When Ca2V2N3 [C2/m] (on the lattice of Ca2Fe2N3) is calculated with PBEsol+DMFT, the largest local d moment surviving at long times in the paramagnet is 0.156 Bohr magnetons, the largest instantaneous d-shell magnetic moment is 1.721 Bohr magnetons and the quasiparticle mass enhancement is 1.214. When C₂H₈NO₂P [P2₁/c, No. 14] is calculated with r2SCAN+D3(BJ), the ΔEf is -0.67 eV per atom. We ran GGA-PBEsol on Au₂MnGeSe₄ [I4̄2m, No. 121] and found that its magnetization M is 0.57 μ_B/atom. When WAl₅ [R32, No. 155] (+2% equibiaxial strain in (101̄0)) is calculated with OFR2, the N(E) within ~0.2 eV of EF is 0.278 states/eV per atom, the E_strain is 10.70 meV/atom and the average in-plane normal stress (+ tensile, − compressive) is 5.824 GPa. We ran PET-OMat-S (machine-learned potential) on MgNi₂Zn₃Si₂ [P3m1, No. 156] and found that its lowest ω_opt(Γ) (< 0 if imaginary) is 93.48 1/cm. We ran GGA-PBEsol on CaCuZnGe₂ [I4̄m2, No. 119] and found that its N(E) within ~0.2 eV of EF is 0.195 states/eV per atom, its Voigt–Reuss–Hill shear modulus is 46.26 GPa, its Hill-averaged Young's modulus is 116.0 GPa, its elastic stiffness coefficient c11 is 151.7 GPa, its elastic stiffness coefficient c12 is 29.51 GPa and its elastic stiffness coefficient c13 is 46.48 GPa. We ran PBEsol+D3 on Cs₂PbF₂Cl₄ [I4/mmm, No. 139] and found that its ΔEf is -1.97 eV per atom. We ran PET-OMat-S (machine-learned potential) on HfSe [P6₃/mmc, No. 194] and found that its elastic stiffness coefficient c44 is 128.3 GPa, its isotropic Poisson ratio (VRH) is 0.215, its longitudinal acoustic velocity (polycrystalline average) is 4.799 km/s, its shear sound speed (polycrystalline) is 2.890 km/s and its Debye temperature (elastic) is 354.5 K. When NbAuMg [P6₃/mmc, No. 194] is calculated with SCAN, the ΔEf is -0.29 eV per atom. When Ga₂BN₃ [Imm2, No. 44] (P = 10 GPa) is calculated with GAM, the CBM effective mass is 0.29 m_0. We ran HSE on Mg2KAlTe4 [I-42m] and found that its cell volume per atom is 34.9 Å³ per atom. We ran r²SCAN on HfZrNi₂Si₄ [P4mm, No. 99] and found that its calculated band gap is 0.00 eV. When Fe3Co3Pd4 [P3m1] is calculated with EAM (force field), the cell volume per atom is 12.9 Å³ per atom. When IrNi2Si4 [R-3m] is calculated with LDA, the cell volume per atom is 13.2 Å³ per atom. We ran r²SCAN on NaCrSe₂ [P3̄m1, No. 164] (P = 3 GPa) and found that its magnetization M is 0.75 μ_B/atom. In experiments on NaCrSe2 (R-3m) at ambient pressure, the saturation moment per atom is 0.75 μB (single crystal, in a saturating field, 2 K, SQUID magnetometry). We ran BEEF-vdW on TaB₁₂ [Fm3̄m, No. 225] and found that its cell volume per atom is 7.6 Å³ per atom.